Computed values

Compound  Space group  Case  Theory  Remark  Result  lab value
scheelite-type CaWO4  -  start: r²SCAN  G0W0@r2SCAN  -  least direct gap by G0W0 from r2SCAN 6.57 eV; excess of the least direct gap over the band gap by G0W0 from r2SCAN 0.00 eV  -
ThPdSi  P63mc, no. 186  -  GGA-PBEsol  -  volume 20.6 Å³ per atom  -
BaBi2S4  P-6  -  r2SCAN+rVV10  -  net magnetic moment 0.00 μB per atom  -
Pr2Ir3Ge5  Ibam, no. 72  -  r²SCAN  4f moments left out  net magnetic moment 0.00 μB per atom  -
AlTi3N2 MAX phase  -  (10-10) slab  r²SCAN  -  adsorption energy of F by r2SCAN -2.26 eV  -
BaIr3Ge2  P6/mmm  elements: metals  r²SCAN  -  energy of the cheapest swap of two unlike atoms 2.73 eV  -
NaDyO2  C2/c, no. 15  (24-1) slab  r²SCAN  -  surface energy 0.85 J/m²  -
Ga15BN16  Im-3m, no. 229  -  r2SCANh  -  volume 9.1 Å³ per atom  -
Zr4NbGa3  I4/mcm, no. 140  (411) slab  r²SCAN  -  adsorption energy of H by r2SCAN -1.30 eV; adsorption energy of OH by r2SCAN -2.794 eV; adsorption energy of H less that of OH by r2SCAN 1.50 eV  -
Ba2La3Si3O12F  P63/m, no. 176  -  r²SCAN  -  bulk modulus 108 GPa  -
C40 VSi2  -  -  r²SCAN  -  density 4.75 g/cm³; energy above competing phases -109 meV/atom; cohesive energy 5.12 eV/atom; states at Fermi level 0.52 per eV per atom  density = 4.71 g/cm³ (CrSi2 type, X-ray density)
Ba2CaTi3O9  P4/mmm, no. 123  (001) slab  band alignment (HSE06, as a correction to r2SCAN+rVV10)  from the mean of two faces 3.3 eV apart; about 0.5 eV more on a face of like energy; the crystal distorts in a learned potential  limiting margin for splitting neutral water by HSE06 at the most stable face -0.07 eV  -
4H-GaSe  -  -  HSE06+D3  -  calculated least direct gap 1.78 eV; calculated band gap with spin-orbit coupling 1.68 eV; density 5.22 g/cm³; energy above competing phases -84 meV/atom  GaSe (P63mc): band gap = 2.3 eV (film, 3 layers, 77 K, scanning tunnelling spectroscopy), band gap = 3.5 eV (film, 1 layer, 77 K, scanning tunnelling spectroscopy); GaSe (hexagonal): density = 5.03 g/cm³ (300 K)
AgBiI4  Imma  -  r²SCAN  -  volume 40.3 Å³ per atom  -
LiDyO2  Pnma, no. 62  -  r²SCAN  -  density 6.76 g/cm³; energy above competing phases -11 meV/atom  -
Ba2ZnTeO6  Fm-3m  -  r²SCAN  no self-trapped carrier was found  electron self-trapping energy 0.00 eV  -
Ca2PbO4  Pbam, no. 55  -  r2SCAN+rVV10  -  density 6.11 g/cm³; energy above competing phases -46 meV/atom; cohesive energy 5.13 eV/atom  -
ScTi  Pbcm, no. 57  without spin polarization  r2SCAN+rVV10  -  density 3.67 g/cm³; cohesive energy 4.51 eV/atom; states at Fermi level 1.061 per eV per atom  -
TmFe2Al  P63/mmc, no. 194  (11-24) slab  r²SCAN  -  work function 3.77 eV  -
Zr33Te31  Cm, no. 8  without spin polarization  r²SCAN  -  density 7.29 g/cm³; cohesive energy 4.98 eV/atom; states at Fermi level 0.437 per eV per atom  -
Ca2Ni7P4  Pmn21, no. 31  (130) slab, without spin polarization  r²SCAN  -  surface energy 1.27 J/m²  -
B2 TiOs  -  (221) slab  r²SCAN  -  work function 4.11 eV  -
LaAgCdAs2  P3m1, no. 156  -  r2SCAN+rVV10  -  calculated least direct gap 0.87 eV  -
ordered Hf0.5Ti0.5Ru  Fm-3m, no. 225  -  r²SCAN  -  volume 15.7 Å³ per atom  -
CaMo2O4  I-4m2, no. 119  (100) slab, atoms: as cut, against: InP  r²SCAN  -  semilocal ionisation energy 6.14 eV; semilocal electron affinity 5.49 eV; barrier for electrons from InP without a hybrid -1.15 eV; barrier for holes from InP without a hybrid 0.77 eV; limiting barrier from InP without a hybrid -1.15 eV  -
BaGa  R-3m  (01-18) surface  r²SCAN  -  surface energy 0.45 J/m²  -
MgAl2O4 spinel  Fd-3m  -  HSE  -  complexity factor of the electrons in HSE06 1; electron mass in HSE06, in the lightest direction 0.39 mₑ; electron mass in HSE06, in the heaviest direction 0.39 mₑ; least vertical distance from the electrons' band to the next, near its edge, in HSE06 2.82 eV; assured complexity factor of the electrons in HSE06 1; assured density-of-states mass of the electrons in HSE06 0.39 mₑ  -
BaSi7P10  P1  -  r²SCAN  -  binding energy of a hydrogen-like donor 34.9 meV; orbital radius of a hydrogen-like donor 14.6 Å; static permittivity that screens a point charge 13.7  -
LaHfPt  P4/nmm  -  r²SCAN  -  density 11.16 g/cm³; energy above competing phases -45 meV/atom; cohesive energy 6.25 eV/atom; states at Fermi level 0.75 per eV per atom  -
AgHgO2  C2/m, no. 12  -  r²SCAN  -  volume 15.2 Å³ per atom  -
Ba4Mo3O10  I4/mmm, no. 139  -  a search for hops corrected in HSE06 (with a learned potential, which alone relaxed some or all structures)  -  migration barrier for interstitial Cu along the easiest path, by HSE06 0.172 eV  -
Cu2CdSiTeSe3  Cm, no. 8  -  r²SCAN  -  volume 23.7 Å³ per atom  -